Ti8In in I4/mmm | WC | calculated energy band gap: 0.00 eV
MnP-type MoAs, -1% biaxial strain in the (001) plane | r2SCAN meta-GGA | density of states within about 0.2 eV of the Fermi energy: 0.526 states/eV per atom | E_strained − E_unstrained: 2.436 meV/atom | half-trace of the in-plane stress tensor (compression negative): -2.576 GPa
NbIr3 in P63/mmc | DFT (PBEsol) | formation energy from the elements: -0.63 eV per atom
orthorhombic Ir5Ni3 in Cmmm | SevenNet-0 (machine-learned potential) (remark: without LO-TO splitting) | ω_max(Γ): 215 cm^-1
ScSiIO6 in P312 | MACE-MPA-0 (machine-learned potential) | softest optical mode frequency at q = 0 (negative if unstable): -121.2 cm^-1
rhombohedral Ag4CuBr5 in R3m | MS2 (remark: doubtful: it includes the strain energy of another functional's geometry) | formation energy from the elements: -0.24 eV per atom
ZrRuCoAl in F-43m | HSEsol (remark: doubtful) | calculated energy band gap: 0.63 eV
orthorhombic C3H5Br5NNb in Pna21, on the lattice of C3H5Cl5NNb | rVV10 | softest optical mode frequency at q = 0 (negative if unstable): 19.31 cm^-1
rhombohedral Co2PtAl4 in R3m, R3m order with 50% unlike pairs | r2SCAN meta-GGA | crystallographic density Dx: 7.338 g/cm^3 | mean NN distance: 2.417 Å
orthorhombic MnRhPtNi in Pmmm | SevenNet-0 (machine-learned potential) | cell volume per atom: 13.3 Å^3/atom
cubic RhCoInAl in F-43m | HSE06 hybrid DFT | calculated energy band gap: 0.00 eV
monoclinic C4H5F2NO2 in P21/c, at 1.5 GPa | rVV10 | cell volume per atom: 8.3 Å^3/atom; vs experiment: C4H5F2NO2 (P21/c) at ambient pressure: volume 9.49 Å³/atom (293 K, diffraction)
orthorhombic FeRhPt4 in Amm2 | r2SCAN meta-GGA | density of states within about 0.2 eV of the Fermi energy: 0.807 states/eV per atom | spin polarization near the Fermi level: -23.40 % | largest atomic spin magnetic moment: 3.453 μ_B
trigonal KTlZn2P2 in P-3m1 | HSE06 hybrid DFT (remark: doubtful: it includes the strain energy of another functional's geometry) | formation energy from the elements: -0.30 eV per atom
rhombohedral LaY4 in R-3m | DFT (PBEsol) | formation energy from the elements: 0.02 eV per atom
orthorhombic Co2CuNi2Al5 in Amm2 | DFT (PBEsol) | crystallographic density Dx: 6.131 g/cm^3 | mean NN distance: 2.459 Å | cell length a: 2.844 Å | unit-cell edge length b: 4.063 Å | c-axis lattice parameter: 20.33 Å | mean distance d_avg of the 14 nearest atoms from the Cu site: 2.663 Å